Simulation summary

Sr2La2O2Te3 (C2/m); HISS; atomic volume 29.8 Å3/atom
ordered ZnSe0.25S0.5Te0.25 (Cm); HISS; atomic volume 22.5 Å3/atom
bcc Ta; MACE-MPA-0 (machine-learned potential); atomic volume 18.3 Å3/atom [experimental value: volume = 18.06 Å³/atom (diffraction)]
CsRbTeF6 (P3), -0.5% biaxial strain in the (0001) plane; SevenNet-l3i5 (machine-learned potential); atomic volume 20.0 Å3/atom
Mn2CoAl (F-43m), [001] axis strained uniaxially by +0.5%; MACE-MPA-0 (machine-learned potential); atomic volume 11.7 Å3/atom
CoAsO4 (C2/m); HSE06+D3(BJ); atomic volume 10.1 Å3/atom
Zn2MoO5 (C2), at 6 GPa; HSE06; atomic volume 11.7 Å3/atom
BaLi2AgZn (I4mm); r²SCAN+D3(BJ)+SOC; atomic volume 24.3 Å3/atom
Sr2AgAuO4 (C2/m); r2SCAN; atomic volume 15.6 Å3/atom
ordered Mg0.5Cd0.5O (Pmmn); LDA; atomic volume 10.8 Å3/atom
Ni5ZnSe (P4/mmm); HSEsol; atomic volume 11.6 Å3/atom
D022 NbAl3; optB88-vdW; atomic volume 16.1 Å3/atom
KBa2BiO5 (Immm); r2SCAN; atomic volume 18.8 Å3/atom
MgHg4Se4Te (I-4m2); HISS; atomic volume 29.4 Å3/atom
NbW4Mo (C2/m); r2SCAN; atomic volume 16.1 Å3/atom
inverse perovskite Sc3InN; HISS; atomic volume 17.5 Å3/atom [experimental value: volume = 17.60 Å³/atom (diffraction)]
WCo2Al3 (P4/mmm); LDA; atomic volume 12.3 Å3/atom
Rb2AgRhH6 (P-3m1), -1.5% biaxial strain parallel to (0001); PBEsol; atomic volume 15.5 Å3/atom
PbSi4O9 (C2); PBEsol; atomic volume 11.1 Å3/atom
Pt2Te (P63/mmc), [1-100] axis strained uniaxially by +1.5%; HSE06; atomic volume 19.3 Å3/atom
PdAl (R-3m); r2SCAN; atomic volume 14.2 Å3/atom
LuNbS4 (C2/c); PBEsol; atomic volume 20.2 Å3/atom
LaYSe4 (C2/m); r2SCAN; atomic volume 28.6 Å3/atom
NbB2 (R-3m); PBEsol; atomic volume 10.4 Å3/atom
Sn2GeSTe2 (P3m1), at 4 GPa; LDA; atomic volume 25.0 Å3/atom
GaAlNP (R3m), at 2 GPa; TPSS; atomic volume 15.5 Å3/atom
In5AlAs6 (P3m1); PET-OMAD-S (machine-learned potential); atomic volume 27.3 Å3/atom
Hg4OTe3 (P3m1); r2SCAN; atomic volume 30.8 Å3/atom
Pd2AgZn (P-1); PET-MAD-S 1.6 (machine-learned potential); atomic volume 15.1 Å3/atom
AgHfNbO5 (C2/c); HISS; atomic volume 15.7 Å3/atom
pyrochlore Sc2Si2O7 (Fd-3m), -1% biaxial strain parallel to (111); PBEsol; atomic volume 9.0 Å3/atom [experimental value: unstrained Sc2Si2O7 (C2/m): volume = 11.47 Å³/atom (diffraction)]
Na2ThAs2 (P-3m1), +2.4% biaxial strain parallel to (11-20); vdW-DF-cx; atomic volume 27.2 Å3/atom